DFT results

[PBEsol] Mg₃Zn₂Te₅ [I4̄m2] (remark: without LO-TO splitting): highest Γ-point phonon frequency = 294 cm-1
[PBEsol] PtPdNi2 [Cmmm]: mean atomic volume = 13 Å^3/atom
[RS-DDH] GdGa₃O₆ [R3], -2.4% uniaxial strain parallel to [0001]: maximum local spin moment = 6.842 Bohr magnetons
[PET-OMAD-S (machine-learned potential)] zinc diphosphide [I4₁22]: mean atomic volume = 18 Å^3/atom; vs measured: ZnP2 (P43212): volume 19.82 Å³/atom (diffraction)
[optPBE-vdW] Mg₃Ga [Pm3̄m] (remark: without LO-TO splitting): highest Γ-point phonon frequency = 260 cm-1
[PET-OMAD-S (machine-learned potential)] Ir₂Rh₂Cu [Cm], 10 GPa: lowest zone-center optical phonon frequency (negative if imaginary) = 160.1 cm-1
[BLYP] SrPtAl3 [I4mm]: ΔEf = -0.9 eV per atom
[r2SCAN0] Ga₃AlPAs₃ [R3m], at the lattice parameters of In₃AlPAs₃: theoretical lowest direct bandgap = 1.461 eV
[PBEsol] NaSc2BiO6 [R3], at 8 GPa (remark: without LO-TO splitting): highest Γ-point phonon frequency = 682 cm-1
[PBEsol] InGa₃PSb₃ [P3m1], at the lattice parameters of InGa₃PAs₃: D(E) averaged from about 0.2 eV below to about 0.2 eV above EF = 0.140 states/eV per atom
[LDA] Hf₃Ru₂Cu [P4/mmm] (remark: doubtful: it includes the strain energy of another functional's geometry): ΔEf = -0.5 eV per atom
[HSE06] Rh₅Zn [P4/mmm], +2.4% (001) biaxial strain: D(E) averaged from about 0.2 eV below to about 0.2 eV above EF = 0.854 states/eV per atom, strain energy per atom = 15.22 meV/atom, direction-averaged in-plane stress σip (positive for tension) = 7.041 GPa